DFT results

We ran DFT (PBEsol) on a Zr substitutional on Ti in Be4TiV [No. 216] (25% Zr doping) and found that its lattice constant a is 6.311 Å, its average distance from the dopant site to its 16 nearest neighbors is 2.687 Å and its change in cell volume per atom is 2.654 %.
When GaAl2PAs2 [No. 156] is calculated with DFT (PBEsol), the lattice constant a is 3.964 Å and the c-axis lattice parameter is 9.700 Å.
We ran DFT (PBEsol) on Si3GeSn2 [No. 156] and found that its lattice constant a is 4.138 Å, its c-axis lattice parameter is 10.13 Å, its calculated density is 4.357 g cm⁻³, its mean nearest-neighbour (NN) spacing is 2.476 Å and its closest contact distance among atoms other than hydrogen is 2.343 Å.
We ran DFT (PBEsol) on Sb substituting for V in rutile VO2 [P42/mnm] (1 in 8) and found that its lattice constant a is 4.556 Å, its c-axis lattice parameter is 2.880 Å, its average distance from the dopant site to its 6 nearest neighbors is 1.994 Å and its change in cell volume per atom is 3.517 %.
When Ga2Al3As5 [No. 8] is calculated with r2SCAN meta-GGA, the lattice constant a is 6.950 Å, the cell parameter along the b axis is 4.013 Å, the c-axis lattice parameter is 16.53 Å, the calculated density is 4.328 g cm⁻³, the mean nearest-neighbour (NN) spacing is 2.455 Å and the β (conventional cell) is 98.06 °.
We ran DFT (PBE) on 2H delafossite cuprous aluminate and found that its lattice constant a is 2.882 Å and its c-axis lattice parameter is 11.41 Å. In the lab, it shows a = 2.863, c = 11.314 Å.
We ran rev-vdW-DF2 on a Te substitutional on Se (next to 3 Ta) in TaWSe4 [No. 187] (site fraction 1/16) and found that its lattice constant a is 3.385 Å, its c-axis lattice parameter is 13.16 Å, its average distance from the dopant site to its 3 nearest neighbors is 2.782 Å and its change in cell volume per atom is 1.741 %.
When SnGe4C [P3m1] is calculated with r2SCAN meta-GGA, the lattice constant a is 3.883 Å and the c-axis lattice parameter is 9.700 Å.
We ran DFT (PBE) on a Ce substitutional on Si in beta-silicon nitride (site fraction 1/12) and found that its lattice constant a is 7.854 Å, its c-axis lattice parameter is 2.995 Å, its average distance from the dopant site to its 4 nearest neighbors is 2.131 Å and its change in cell volume per atom is 6.663 %.
When a Si substitutional on Al in scandium aluminate [No. 155] (site fraction 1/8) is calculated with DFT (PBEsol), the lattice constant a is 5.073 Å, the c-axis lattice parameter is 13.47 Å, the average distance from the dopant site to its 6 nearest neighbors is 1.841 Å and the change in cell volume per atom is -0.533 %.
We ran DFT (PBEsol) on In substituting for Zn (next to 4 S) in Zn2SSe [P-4m2] (1 in 16) and found that its lattice constant a is 3.929 Å, its c-axis lattice parameter is 11.07 Å, its average distance from the dopant site to its 4 nearest neighbors is 2.591 Å and its change in cell volume per atom is 2.826 %.
We ran DFT (PBE) on cubic zirconium carbide and found that its lattice constant a is 4.701 Å. In experiments on it, a = 4.698 Å (face-centred cubic).
We ran r2SCAN meta-GGA on a N substitutional on O (4-fold site) in SnSiO4 [No. 65] (6.25% N doping) and found that its lattice constant a is 6.262 Å, its cell parameter along the b axis is 6.450 Å, its c-axis lattice parameter is 2.954 Å, its average distance from the dopant site to its 4 nearest neighbors is 2.057 Å and its change in cell volume per atom is 0.938 %.
We ran DFT (PBE) on Mg3ZnN [No. 166] and found that its lattice constant a is 6.062 Å and its c-axis lattice parameter is 7.426 Å.
We ran r2SCAN meta-GGA on a F substitutional on O (site 4 of 4) in Re3MoO12 [No. 123] (site fraction 1/24) and found that its lattice constant a is 5.326 Å, its c-axis lattice parameter is 7.508 Å, its average distance from the dopant site to its 2 nearest neighbors is 1.980 Å and its change in cell volume per atom is 0.499 %.
When CaF2-type PtGa2 is calculated with DFT (PBEsol), the lattice constant a is 5.930 Å, the calculated density is 10.66 g cm⁻³, the mean nearest-neighbour (NN) spacing is 2.568 Å and the minimum nearest-neighbour distance is 2.568 Å. In the lab, it shows a = 5.91 Å (C1 (fluorite or antifluorite type)).